1. monoclinic TiCoLi$_2$O$_4$ (C2/m, no. 12): PBE lattice constant a 9.898 Å, lattice constant b 2.942 Å, lattice constant c 5.118 Å, density 4.179 g/cm³, mean distance to the nearest neighbour 2.027 Å
2. Pu2C3-type Y$_2$C$_3$: PBEsol volume 13.5 Å³/atom
3. hexagonal MoSSe (P-6m2, no. 187), 2 GPa: LDA volume 17.6 Å³/atom
4. hexagonal Pt$_6$Ge$_2$Si (P-62m, no. 189), [1-100] axis strained by +2%, remaining dimensions unchanged: LDA density of states within about 0.2 eV of the Fermi level 0.211 states/eV per atom, energy relative to the unstrained cell 4.886 meV/atom, uniaxial stress, positive in tension 5.284 GPa
5. tetragonal Hf$_2$InKO$_6$ (P4/mmm, no. 123): PBEsol volume 13.4 Å³/atom
6. hexagonal MoWTe$_4$ (P-6m2, no. 187), +3% equibiaxial strain in (0001): rev-vdW-DF2 (remark: without LO-TO splitting) highest zone-center phonon frequency 276 cm-1
7. Ga2AlAs3 (Imm2), +1% biaxial strain in the (001) plane: revPBE computed smallest direct gap 0.932 eV
8. wurtzite GaP (P63mc): GW (G₀W₀@LDA) computed smallest direct gap 1.953 eV; vs experiment: GaP (P63mc): band gap = 2.19 eV (nanostructure, film, 10 K, photoluminescence excitation)
9. orthorhombic GeSiC$_2$ (Pmm2, no. 25): PBEsol volume 11.6 Å³/atom
10. WTiSe4, sheet: vdW-DF-C09 work function 5.74 eV
11. MnVO4 (P21/c), +2.4% biaxial strain in the (010) plane: MACE-MPA-0 (machine-learned potential) volume 10.9 Å³/atom
12. cubic CdKI$_3$ (Pm-3m, no. 221), 6 GPa: PBEsol lowest optical phonon at the zone centre (negative if imaginary) -28.47 cm⁻¹
13. rutile IrO$_2$, +1.5% equibiaxial strain in (110): PBE computed band gap 0.00 eV; vs experiment: unstrained IrO2 (rutile, P42/mnm): band gap = 0 eV (metallic, no gap)
14. cubic W$_2$RbO$_6$ (Fd-3m, no. 227), +1.6% equibiaxial strain in (001): RPBE (remark: doubtful: the average over energy may be far from the value at the Fermi level itself, and can even change the other way) density of states within about 0.4 eV of the Fermi level 0.503 states/eV per atom
15. TaNb2C3 (Immm): PBE density of states within about 0.2 eV of the Fermi level 0.338 states/eV per atom
16. GaNbC2 (P63mc), +1.5% biaxial strain in the (11-20) plane: PBEsol (remark: doubtful) energy relative to the unstrained cell 3.783 meV/atom
17. trigonal Ga$_2$In$_4$NSb$_5$ (P3m1, no. 156): PBEsol volume 29.2 Å³/atom
18. tetragonal Zr$_3$Sr$_2$BaO$_9$ (P4/mmm, no. 123): PBEsol mean electron effective mass 0.48 m_e
19. Ag (Fm-3m): LDA mean Fermi velocity 14.37 10⁵ m/s, shear modulus (Hill average) 38.23 GPa, Young's modulus (Hill average) 105.1 GPa, elastic constant C11 166.3 GPa, elastic constant C12 125.8 GPa, elastic constant C44 58.43 GPa; vs experiment: shear modulus = 28 GPa (fcc), Young's modulus = 82.7 GPa (fcc), C11 = 120 GPa (fcc, single crystal, 298 K), C12 = 93.67 GPa (fcc, single crystal, 300 K), C44 = 46 GPa (cubic, single crystal, 298 K)
20. rhombohedral LiSbTe$_2$ (R-3m, no. 166): LDA computed smallest direct gap 0.687 eV
21. ScGe2TaO6 (Fm-3m): PBE (remark: doubtful) hole mass (harmonic mean over directions) 1.540 m_e
22. monoclinic HfCs$_2$S$_3$ (P2$_1$/m, no. 11), [001] axis strained uniaxially by -1.5%: GLLB-SC (remark: doubtful) hole mass (harmonic mean over directions) 0.979 m_e
23. orthorhombic Al$_6$Pt$_2$NiRu$_3$ (Cmmm, no. 65): LDA density of states within about 0.4 eV of the Fermi level 0.294 states/eV per atom
24. Ti2PtAu (P4/mmm): PBE density of states within about 0.2 eV of the Fermi level 1.236 states/eV per atom
25. trigonal Pb$_5$C$_3$Ge$_2$ (P3m1, no. 156), 4.5 GPa: LDA density of states within about 0.2 eV of the Fermi level 0.285 states/eV per atom
26. monoclinic Nb$_2$Ta$_3$C$_5$ (C2/m, no. 12), +1.2% equibiaxial strain in (001): SCAN density of states within about 0.2 eV of the Fermi level 0.326 states/eV per atom
27. fluorite-type SrF$_2$, +2% (110) biaxial strain, out-of-plane dimension fixed: HSE06@PBE computed band gap 8.87 eV
28. orthorhombic SnPbSSe (Pmm2, no. 25), -0.75% equibiaxial strain in (001): LDA energy relative to the unstrained cell 1.020 meV/atom, mean in-plane stress, positive in tension -0.860 GPa
29. trigonal SnCd$_2$ZnO$_5$ (P3m1, no. 156): rev-vdW-DF2 density 6.917 g/cm³, mean distance to the nearest neighbour 2.131 Å, lattice constant a 3.343 Å, lattice constant c 12.13 Å, mean distance from the Cd site to its 3 nearest neighbours 2.186 Å
30. tetragonal Al$_2$BiScO$_6$ (P4/mmm, no. 123): MACE-MPA-0 (machine-learned potential) shear modulus (Hill average) 104.2 GPa, Young's modulus (Hill average) 265.2 GPa, elastic constant C11 309.6 GPa, elastic constant C12 141.2 GPa, elastic constant C13 129.9 GPa, elastic constant C33 327.0 GPa
31. B2 LaMg (Pm-3m), +1% biaxial strain in the (110) plane, other dimensions held: PBE density of states within about 0.2 eV of the Fermi level 1.081 states/eV per atom, mean Fermi velocity 3.310 10⁵ m/s, energy relative to the unstrained cell 1.601 meV/atom, mean in-plane stress, positive in tension 0.827 GPa
32. hexagonal GeZnSSe (P-6m2, no. 187): rev-vdW-DF2 formation energy -0.38 eV/atom